formula & space group & case & method & volume [Å³ per atom] & observed \\
\hline
L12 MnNi$_{3}$ & #221 & uniaxial strain ε = +1% along [111] & DFT-PBE & 11.4 & unstrained MnNi3 (Pm-3m): volume = 11.60 Å³/atom (diffraction) \\